Simulation summary

r²SCAN predicts that a (11-20)-oriented surface of Ca-Y-Pt-Sn compound CaYPt4Sn2 (P-6m2) (6.8 Å film) (remark: doubtful) has a density of states within about 0.2 eV of the Fermi level of 0.492 states/eV per atom.

HSE06 gives a (001)-oriented surface of scandium selenide (Sc3Se) (Cmcm) (8.5 Å film) (remark: doubtful: it includes the strain energy of another functional's geometry) a surface energy of 1.47 J/m².

PBEsol gives Al substituting for Si (6-fold site) in Sc3Si5 (P31m) (1 in 15) a density of states within about 0.4 eV of the Fermi level of 0.344 states/eV per atom.

HSE06 predicts that B at the O position (BO) in iron gold oxide (Fe3AuO) (Cmcm) (1 in 6) (remark: doubtful: the cell isn't fully relaxed) has a density of states within about 0.4 eV of the Fermi level of 0.229 states/eV per atom, a spin polarisation near the Fermi level of -27.06 %, a net spin moment of the cell of 59.99 μB and a largest spin moment on one atom of 3.481 μB.

EAM (force field) gives Ti2Ni5Pd (I4/mmm) a transverse speed of sound in a polycrystal of 2.311 km/s and an elastic Debye temperature of 328.4 K.

r²SCAN gives YAlGe2O7 (C2) a calculated widest gap near the Fermi level of 4.383 eV and a calculated gap between filled and empty levels of 4.383 eV.

r²SCAN predicts that Cd at the Zn position (CdZn) (next to 1 Ni and 2 Zn) in La-Ni-Zn compound La2NiZn3 (Pmm2) (1 in 12) has a lattice constant a of 3.807 Å, a lattice constant b of 4.529 Å, a lattice constant c of 7.699 Å, a mean distance from the doped site to its 3 nearest neighbours of 2.699 Å and a change in volume per atom of 1.164 %.

HSE06 predicts that Ga at the Sn position (GaSn) in Sr-Ca-Ni-Sn compound SrCaNi4Sn2 (P-6m2) (1 in 8) has a substitution energy of 0.18 eV.

r²SCAN gives a neutral Al vacancy (VAl) in nickel aluminum arsenide (Ni5AlAs) (P4/mmm) (28-atom cell, from the pure elements) a formation energy of 4.41 eV.

mBEEF gives a neutral Se vacancy (site 4 of 6) in In2Ga2SSe3 (P1) (32-atom cell, from the pure elements) (remark: doubtful: it includes the strain energy of another functional's geometry) a formation energy of 2.28 eV.

r²SCAN predicts that Y4InS3 (I4/mmm) has a density of 5.010 g/cm³, a mean distance to the nearest neighbour of 2.823 Å, a lattice constant a of 5.734 Å, a lattice constant c of 11.43 Å and a mean distance from S to its 6 nearest neighbours of 2.854 Å.

LAK predicts that Cl at the O position (ClO) in beryllium oxide (BeO) (Pm-3n) (1 in 24) has a calculated widest gap near the Fermi level of 5.438 eV and a calculated gap between filled and empty levels of 0.000 eV. Measurements on undoped BeO (wurtzite, P63mc) find a band gap of 10.6 eV.